First-principles data

B2FeNi3 (C2, No. 5), Zn atom occupying a Ni lattice site (next to 4 B, 4 Fe and 7 Ni), 8.33% Zn
functional: DFT-PBEsol
D(E) averaged from about 0.4 eV below to about 0.4 eV above EF: 0.671 states/eV per atom
DOS spin polarization near EF: -25.55 %
cell spin magnetic moment: 8.058 μ_B
maximum local spin moment: 1.949 μ_B

As2CsO8Ta (C2/m, No. 12)
functional: DFT-HSE06
atomic volume: 18.6 Å³ per atom

PdNi2Si3 (P4mm), Sb substituting for Si (site 1 of 6), 1 in 24
functional: DFT (LDA)
remark: doubtful: it includes the strain energy of another functional's geometry
substitution energy E_sub: 2.04 eV

MAX-phase AlNTi2, Nb atom occupying a Ti lattice site, 1 in 16
functional: DFT-r2SCAN
cell parameter a: 2.979 Å
unit cell dimension c: 13.67 Å
mean dopant-site bond length (CN = 3): 2.156 Å
relative change in volume per atom: 0.446 %

Fe2MnNi (I4/mmm, No. 139)
functional: DFT-r2SCAN
net magnetic moment μ: 2.30 μB/atom

Br5Fr2Na3 (C2/m, No. 12)
functional: r2SCAN+rVV10
calculated bandgap: 4.26 eV

Hf5TiN6 (R32), neutral Hf vacancy (site 2 of 2), 48-atom cell, from the pure elements
functional: DFT-HSE06
remark: doubtful: it includes the strain energy of another functional's geometry
E_form: 4.23 eV

Ra2Sn (Fm-3m, No. 225)
functional: SCAN+rVV10
remark: doubtful
D(E) averaged from about 0.2 eV below to about 0.2 eV above EF: 0.238 states/eV per atom

Al7Cu2Hf3 (R-3m, No. 166)
functional: DFT-r2SCAN
calculated bandgap: 0.00 eV

AgPd3Zn (C2/m, No. 12), (001) surface plane, 21.1 Å film
functional: DFT-HSE06
D(E) averaged from about 0.2 eV below to about 0.2 eV above EF: 0.253 states/eV per atom

AgSr8 (I4/mmm, No. 139)
functional: r2SCAN+SOC
D(E) averaged from about 0.2 eV below to about 0.2 eV above EF: 1.046 states/eV per atom

ReS2Se6W3 (Pm, No. 6)
functional: r2SCAN+rVV10
remark: doubtful: the cell's symmetry or starting geometry may have kept it from a lower structure
D(E) averaged from about 0.4 eV below to about 0.4 eV above EF: 0.194 states/eV per atom

Ti4NiZn (P4/mmm), (110) surface, 8.4 Å film
functional: DFT-PBEsol
electron work function: 4.07 eV

CaSe2Y (R-3m, No. 166), Cl atom occupying a Se lattice site, 1 in 14
functional: DFT-HSE06
substitution energy E_sub: 1.35 eV

TiNb (P4/mmm), (110) surface, 14.5 Å film
functional: SOGGA
surface energy per unit area: 2.30 J/m²

MgRh3Y2 (P-3m1, No. 164), (10-10) surface plane, 4.0 Å film
functional: DFT-r2SCAN
surface energy per unit area: 1.57 J/m²

ferroelectric LiO3Ta (R3c, No. 161), Bi atom occupying a Li lattice site, 12.5% Bi
functional: r2SCAN+D3(BJ)-ATM
remark: doubtful: the moment doesn't fit the electron count, so bands are partly filled on this k-mesh
calculated largest eigenvalue gap in the neighborhood of the Fermi level: 3.357 eV
calculated energy gap between occupied and unoccupied states: 0.000 eV
experiment: undoped LiO3Ta (R3c): band gap = 4.8 eV

K2PbSeTe (P-1, No. 2), Au atom occupying a Pb lattice site, 1 in 6
functional: DFT-PBEsol
remark: doubtful: it relaxed to a cell whose proportions differ from the given one's by over 8%
cell spin magnetic moment: 1 μ_B
maximum local spin moment: 0.148 μ_B

Nb6PdW (I4/mmm, No. 139), (100) surface plane, 6.9 Å film
functional: MACE-MPA-0 (machine-learned potential)
surface energy per unit area: 2.11 J/m²

Hf3Ta2NbC6 (P-3m1), Pb substituting for Hf (site 2 of 2), 1 in 9
functional: DFT-PBEsol
substitution energy E_sub: 8.34 eV

AsBi3S3 (P2_1/m, No. 11), (010) surface plane, 4.1 Å film
functional: DFT-HSE06
ionization energy: 5.59 eV

GeScSm (I4/mmm, No. 139)
functional: DFT-PBEsol
net magnetic moment μ: 2.02 μB/atom
experiment: saturation moment per atom = 0.06667 μB (approximate)

Cu2Se3Si (Cmc2_1, No. 36)
functional: MS2
remark: doubtful: it includes the strain energy of another functional's geometry
formation energy from the elements: -0.21 eV/atom

ordered Ta0.5Nb0.5Al (P4/mmm, No. 123), W atom occupying a Ta lattice site, 1 in 8
functional: DFT-r2SCAN
cell parameter a: 3.978 Å
unit cell dimension c: 4.175 Å
mean dopant-site bond length (CN = 12): 2.837 Å
relative change in volume per atom: -0.541 %

CoGa4La2Ru3 (P-4m2, No. 115)
functional: vdW-DF3-opt1
D(E) averaged from about 0.4 eV below to about 0.4 eV above EF: 0.743 states/eV per atom

KLi2AsBr6 (R-3), (11-20) surface, 13.4 Å film
functional: DFT-HSE06
calculated bandgap: 3.62 eV

BaSi2 (P6/mmm, No. 191), Cs atom occupying a Ba lattice site, 1 in 12
functional: DFT-PBEsol
cell parameter a: 4.081 Å
unit cell dimension c: 5.065 Å
mean dopant-site bond length (CN = 12): 3.527 Å
relative change in volume per atom: 0.971 %

ordered Na0.5Li0.5BeP (P-3m1, No. 164), (11-20) surface plane, 5.5 Å film
functional: DFT-PBEsol
CBM depth below vacuum: 3.40 eV

MgSe3SiTeTl2 (Cm, No. 8)
functional: DFT-r2SCAN
mean interatomic distance between tellurium and its 2 nearest neighbouring atoms: 2.691 Å
mean interatomic distance between selenium and its 2 nearest neighbouring atoms: 2.446 Å

Br6Cu2Sn (R-3, No. 148)
functional: PET-OMAD-S+D3(BJ) (machine-learned potential)
atomic volume: 24.6 Å³ per atom

Co2Fe8Si (C2/m, No. 12)
functional: DFT-HSE06
calculated bandgap: 0.00 eV

CaV2O6 (C2/c), (001) surface, 11.1 Å film
functional: HSE12
calculated minimum direct band gap: 4.771 eV